formula & symmetry & case & method & computed bandgap energy [eV] & measured \\
\hline
Ba2ZrSnO6 & P4/mmm & +2% uniaxial strain along [110] & PBE & 3.25 & unstrained BaZr0.5Sn0.5O3 (alloy, Pm-3m): band gap 4.2 eV (UV-vis diffuse reflectance at room temperature) \\
TiRuO4 & Cmmm & - & LDA & 0.00 & - \\
WReSe4 & P-6m2, No. 187 & at 1 GPa & rSCAN & 0.00 & - \\
Mg5ZnO6 & C2/m, No. 12 & - & HSE06@PBE & 5.48 & - \\
WSeTe & - & freestanding sheet & HSE06 & 1.94 & - \\
Pb2HfSnO6 & I4mm, No. 107 & at 6 GPa & PBE & 2.46 & - \\
K4AgAuBi2 & C2/m, No. 12 & -1% biaxial strain in the (100) plane & HSE06@PBE & 1.46 & - \\
rock-salt AgCl & Fm-3m & - & HSEsol & 2.26 & band gap 3.2 eV (indirect) \\
LiFeP & P4/nmm & +3% uniaxial strain along [001] & LDA (VWN) & 0.00 & - \\
LaYAl2O6 & R32, No. 155 & +3.6% shear strain between [1-100] and [0001] & HSE06@PBE & 5.89 & - \\
InAlN2 & P3m1, No. 156 & -1.5% uniaxial strain along [0001] & GLLB-SC & 2.19 & Al0.5In0.5N (alloy, wurtzite, P63mc): optical gap 2.56 eV (film, sputtered on sapphire, degenerate n-type 10^20-10^21 cm-3, Burstein-Moss shifted) \\
CuSn2CdO4 & Pm, No. 6 & - & LDA & 0.00 & - \\
Cu2InAlO4 & P-3m1 & - & PBEsol+U & 0.78 & - \\
M'-YTaO4 & P2/c & +4.5% shear strain between [010] and [100] & PBE & 4.05 & unstrained YTaO4 (P2/c): band gap 5.1 eV (powder, absorption edge and luminescence excitation) \\
As2O3 (arsenic trioxide) & Pccn, No. 56 & - & PBE & 2.96 & As2O3 (phase not stated): band gap 4.0 eV \\
Zn5S3Se2 & R3m, No. 160 & -1.2% uniaxial strain along [1-100] & PBE+D3 & 1.93 & - \\
GeSi2N4 & Imma & -1.2% uniaxial strain along [100] & PBE0@PBE & 3.94 & - \\
PtPb2 & P-3m1, No. 164 & - & PBE & 0.00 & - \\
Ge8SSe7 & Cm, No. 8 & +2.4% biaxial strain in the (001) plane & r2SCAN+rVV10 & 1.19 & - \\
6H-silicon carbide & P63mc, No. 186 & - & HSE06@PBE & 2.97 & band gap 3.02 eV (6H, low temperature) \\
10H-zinc sulfide & P63mc, No. 186 & +2.4% uniaxial strain along [0001] & HSEsol & 2.97 & unstrained ZnS (sphalerite, F-43m): band gap 3.7 eV (0 K) \\
MnNiSb2S6 & C2 & - & rev-vdW-DF2 & 0.00 & - \\
MoSeTe & P-6m2, No. 187 & - & HSE06@PBE & 1.02 & - \\
RbO4Cl & F-43m, No. 216 & - & HSE06 & 6.98 & - \\
TiMoS2Te2 & P3m1, No. 156 & - & PBE+D3(BJ) & 0.00 & - \\
ScNbO4 (scandium niobate) & P-4m2, No. 115 & at 10 GPa & GW (G₀W₀@PBE) & 2.94 & ScNbO4 (P2/c): optical gap 4.8 eV (from a fit with excitons, not a Tauc plot, at room temperature, by diffuse reflectance, on a powder) \\
BiPTa2O4Se4 & Cm, No. 8 & - & PBE0@PBE & 2.97 & - \\
ScTaO4 & P-4m2 & at 4 GPa & LAK & 3.23 & - \\
LiBaLaTeO6 & F-43m, No. 216 & at 16 GPa & mBJ & 3.88 & - \\
LaAgO2 & R-3m, No. 166 & +1% uniaxial strain along [0001] & LDA & 2.93 & - \\
TaNbCN & P4/mmm, No. 123 & +4.5% uniaxial strain along [001] & r2SCAN & 0.00 & - \\
InGaO2 & P4mm, No. 99 & - & r2SCAN+D4 & 0.00 & - \\